First-principles data

| formula | space group | measured | method | result |
|---|---|---|---|---|
| tetragonal AlVSiO6 | I-42d | - | HSE06 hybrid DFT | calculated Eg (direct) 3.25 eV |
| trigonal La7Ni4Sb3Te6 | P31m | - | HSE06 hybrid DFT | calculated Eg (direct) 1.34 eV; calculated band gap with SOC 0.66 eV |
| BaSrGaSbO6 | F-43m | - | HSE06 hybrid DFT | calculated Eg (direct) 2.64 eV; calculated band gap with SOC 2.63 eV |
| rhombohedral Ca3LaSb3 | R-3 | - | HSE06 hybrid DFT | calculated Eg (direct) 1.01 eV; calculated band gap with SOC 0.68 eV |
| monoclinic CdBeTe2 | Cc | - | HSE06 hybrid DFT | calculated Eg (direct) 2.72 eV |
| cubic Mg4As2Te | Fd-3m | - | HSE06 hybrid DFT | calculated Eg (direct) 1.87 eV |
| Ag3SBr | Cmcm | Ag3SBr (cubic anti-perovskite, Pm-3m): band gap 0.97 eV (film, photothermal deflection spectroscopy) | r2SCANh | calculated Eg (direct) 1.46 eV; calculated band gap with SOC 1.41 eV; mass density 6.39 g/cc; energy relative to competing phases 28 meV/atom |
| monoclinic Na2GeO3 | Cc | - | r2SCAN meta-GGA | calculated Eg (direct) 3.70 eV |
| RbPbBiTeO6 | Pmn21 | - | HSE06 hybrid DFT | calculated Eg (direct) 3.36 eV; calculated band gap with SOC 2.47 eV |
| triclinic NaHTeOF6 | P1 | - | HSE06 hybrid DFT | calculated Eg (direct) 5.30 eV; calculated band gap with SOC 5.30 eV |
| monoclinic Hg5Cd5Te2S8 | C2 | - | HSE06 hybrid DFT | calculated Eg (direct) 0.69 eV |
| tetragonal Ga2SbP | I-42d | - | HSE06 hybrid DFT | calculated Eg (direct) 1.58 eV; calculated band gap with SOC 1.46 eV; mass density 5.01 g/cc; energy relative to competing phases 39 meV/atom |
| orthorhombic Nb6I13F | Cmc2_1 | - | HSE06 hybrid DFT | calculated Eg (direct) 0.95 eV; calculated band gap with SOC 0.91 eV |
| rhombohedral Sc4Zr3N8 | R-3m | - | HSE06 hybrid DFT | calculated Eg (direct) 0.19 eV; calculated band gap with SOC 0.18 eV |
| triclinic Ag10GaAl5F28 | P-1 | - | HSE06 hybrid DFT | calculated Eg (direct) 3.81 eV; calculated band gap with SOC 3.67 eV |
| NASICON-type NaZr2(AsO4)3 | - | - | HSE06 hybrid DFT | calculated Eg (direct) 5.98 eV |
| MgCdBe2Te4 | I-42m | - | HSE06 hybrid DFT | calculated Eg (direct) 2.93 eV |
| rhombohedral Mg3Sc5N7 | R3m | - | r2SCAN meta-GGA | calculated Eg (direct) 0.08 eV |
| orthorhombic CaHf2SiO7 | Cmcm | - | HSEsol | calculated Eg (direct) 6.07 eV; calculated band gap with SOC 5.90 eV; mass density 7.68 g/cc; energy relative to competing phases 35 meV/atom |
| rhombohedral InAsO3 | R-3 | - | r2SCAN+rVV10 | calculated Eg (direct) 3.48 eV |
| hexagonal NaTaSeS | P6_3mc | - | HSE06 hybrid DFT | calculated Eg (direct) 1.86 eV; calculated band gap with SOC 0.94 eV |
| cubic CaCd3S4 | Pm-3m | - | r2SCAN meta-GGA | calculated Eg (direct) 1.22 eV |
| rhombohedral KBiO3 | R-3c | - | HSE06 hybrid DFT | calculated Eg (direct) 2.85 eV; mass density 5.76 g/cc |
| orthorhombic GaAlN2 | Cmmm | - | HSE06 hybrid DFT | calculated Eg (direct) 4.24 eV |
| tetragonal SrCa2SnTe4 | P4/mmm | - | HSE06 hybrid DFT | calculated Eg (direct) 0.82 eV; calculated band gap with SOC 0.48 eV |
| thenardite-type Cd2SiO4 | - | - | HSE06 hybrid DFT | calculated Eg (direct) 3.33 eV; calculated band gap with SOC 3.22 eV; mass density 5.96 g/cc; energy relative to competing phases 8 meV/atom |
| triclinic Cu2InAlSe3S | P1 | - | HSE06 hybrid DFT | calculated Eg (direct) 1.63 eV |
| tetragonal MgCd4Se5 | I-4 | - | HSEsol | calculated Eg (direct) 1.83 eV; calculated band gap with SOC 1.69 eV; mass density 5.25 g/cc; energy relative to competing phases 7 meV/atom |
| monoclinic Rb13K4CuC18O18N18 | C2 | - | HSE06 hybrid DFT | calculated Eg (direct) 4.96 eV; calculated band gap with SOC 4.92 eV |
| orthorhombic CsGeBr3 | P2_12_12_1 | - | HSE06+D3 | calculated Eg (direct) 3.89 eV; calculated band gap with SOC 3.65 eV; mass density 4.32 g/cc; energy relative to competing phases 20 meV/atom |
| monoclinic Cu2TiO3 | C2/m | - | r2SCAN meta-GGA | calculated Eg (direct) 1.89 eV |
| rhombohedral Mg6B14O26(SO4) | R3 | - | HSE06 hybrid DFT | calculated Eg (direct) 6.48 eV |